{"formula": "Sr4SbPBr2", "sg": "I-4m2", "case": "at 2 GPa", "xc": "DFT-PBEsol", "cell volume per atom [Å³ per atom]": 30.8}
{"formula": "trigonal As3 Ga1 In3 Sb1", "sg": "P3m1, #156", "xc": "MS-B86bl", "E_f [eV atom⁻¹]": -0.17}
{"formula": "tetragonal Nb1 Zn2", "sg": "I4/mmm, #139", "xc": "TM", "remark": "doubtful: the cell isn't fully relaxed", "cell volume per atom [Å³ per atom]": 14.9, "experiment": "Nb1 Zn2 (P63/mmc): volume 15.02 Å³/atom (diffraction)"}
{"formula": "tetragonal Al1 Sn1 Zr2", "sg": "I4/mmm, #139", "xc": "MACE-MPA-0 (machine-learned potential)", "C11 [GPa]": 108.4, "C12 [GPa]": 125.7, "C13 [GPa]": 88.83, "C33 [GPa]": 183.0, "C44 [GPa]": 66.44}
{"formula": "hexagonal C1 F1 K1 O3 Sr1", "sg": "P-6m2, #187", "case": "-1% biaxial strain in the (0001) plane", "xc": "DFT (r2SCAN)", "total energy per atom referenced to zero strain [meV atom⁻¹]": 1.698, "average in-plane normal stress (+ tensile, − compressive) [GPa]": -1.365}
{"formula": "hexagonal Al4SiC4", "case": "+1.5% biaxial strain in the (0001) plane, other dimensions held", "xc": "DFT-PBEsol", "calculated smallest direct gap [eV]": 1.695, "experiment": "unstrained Al4SiC4 (hexagonal wurtzite-type Al4SiC4, P63mc): smallest direct gap 3.2 eV (phase modulated spectroscopic ellipsometry)"}
{"formula": "1T-PdSe2", "case": "at 15 GPa", "xc": "DFT-PBEsol", "calculated E_gap [eV]": 0.00, "experiment": "PdSe2 (layered pentagonal, Pbca) at ambient pressure: band gap 0.5 eV (optical transmission and reflection)"}
{"formula": "YZn3Cu2", "sg": "Cmmm", "xc": "r2SCAN+rVV10", "DOS within ~0.2 eV of E_F [states/eV per atom]": 0.454}
{"formula": "L12 Fe3Pt", "xc": "MS-B86bl", "DOS within ~0.2 eV of E_F [states/eV per atom]": 1.037, "mean Fermi speed [10⁵ m/s]": 3.137, "degree of spin polarisation around E_F [%]": -70.73, "maximum atom-resolved spin moment [μ_B]": 2.895, "experiment": "ordered moment 2.7 μB (for Fe)"}
{"formula": "orthorhombic Ba1 O3 Ti1", "sg": "C2221, #20", "xc": "evGW0@r2SCAN", "calculated smallest direct gap [eV]": 4.076, "experiment": "Ba1 O3 Ti1 (tetragonal, P4mm): smallest direct gap 3.13 eV (single crystal, 298 K, from k^2 extrapolation, optical absorption edge)"}
{"formula": "tetragonal Au2 Ge1 Hg1 Te4", "sg": "I-42m, #121", "case": "-0.5% uniaxial strain along [100]", "xc": "DFT (r2SCAN)", "unit-cell edge length c [angstrom]": 12.43, "density ρ [g/cm³]": 7.721, "⟨d_NN⟩ [angstrom]": 2.699, "minimum first-shell distance around Te [angstrom]": 2.656, "maximum distance from Te to its first-shell neighbors [angstrom]": 2.878, "mean ε_trans [%]": 0.210}
{"formula": "tetragonal Cl4 Cu2 Zn1", "sg": "P-42m, #111", "xc": "DFT-PBEsol", "lowest zone-center optical phonon frequency (negative if imaginary) [1/cm]": 49.41, "⟨ε_∞⟩": 4.157, "mean long-wavelength refractive index": 2.039}
{"formula": "tetragonal Cd1 Cu2 O2 Se2 Sr2", "sg": "I4/mmm, #139", "xc": "DFT (r2SCAN)", "remark": "without LO-TO splitting", "highest-frequency Γ mode without LO–TO splitting [1/cm]": 611}
{"formula": "monoclinic Ag2 K2 Se4 Zr1", "sg": "C2/m, #12", "xc": "MACE-MPA-0+D3(BJ) (machine-learned potential)", "remark": "without LO-TO splitting", "highest-frequency Γ mode without LO–TO splitting [1/cm]": 188}
{"formula": "monoclinic Ge2 Lu2 O7", "sg": "C2/m, #12", "case": "on the lattice of Lu2Si2O7", "xc": "DFT-PBEsol", "lowest zone-center optical phonon frequency (negative if imaginary) [1/cm]": -90.76, "⟨ε_∞⟩": 3.646, "mean long-wavelength refractive index": 1.910}
{"formula": "hexagonal Ag1 Rb1 S1", "sg": "P-6m2, #187", "xc": "hybrid DFT (HSE06)", "calculated smallest direct gap [eV]": 1.373}
{"formula": "tetragonal Hf4 Ni1 Si1", "sg": "I422, #97", "xc": "DFT (r2SCAN)", "ρ × λ parallel to the c axis [10⁻¹⁶ Ω m²]": 13.44}
{"formula": "BaMgS2O8", "sg": "R-3", "xc": "DFT-PBEsol", "CBM effective mass [m₀]": 0.49}
{"formula": "orthorhombic Al2 As1 In2 N3", "sg": "Cmm2, #35", "case": "at 3 GPa", "xc": "DFT (r2SCAN)", "cell parameter a [angstrom]": 6.785, "lattice parameter b [angstrom]": 7.134, "unit-cell edge length c [angstrom]": 4.980, "density ρ [g/cm³]": 5.518, "⟨d_NN⟩ [angstrom]": 2.043, "minimum first-shell distance around N [angstrom]": 1.904}
{"formula": "monoclinic Cd1 Hg2 Mg1 S4", "sg": "Cm, #8", "xc": "hybrid DFT (HSE06)", "calculated smallest direct gap [eV]": 1.417}
{"formula": "tetragonal Ga2 S1 Si1", "sg": "I-42d, #122", "case": "+2% uniaxial strain along [100]", "xc": "DD-RSH-CAM", "remark": "doubtful: the step to a band edge, which was taken from another method's bands, may not hold here", "calculated E_gap [eV]": 2.03}
{"formula": "monoclinic Cd1 Mg1 S1 Te1", "sg": "Pm, #6", "xc": "DFT-PBEsol", "E_f [eV atom⁻¹]": -0.72}
{"formula": "trigonal Pt2 S1 Se5 Sn1", "sg": "P3m1, #156", "xc": "r2SCAN+rVV10", "cell parameter a [angstrom]": 3.724, "unit-cell edge length c [angstrom]": 16.81, "density ρ [g/cm³]": 7.694, "⟨d_NN⟩ [angstrom]": 2.554}
{"formula": "tetragonal B2 Co2 Ta1", "sg": "I4/mmm, #139", "xc": "HSE03", "K_0 [GPa]": 321}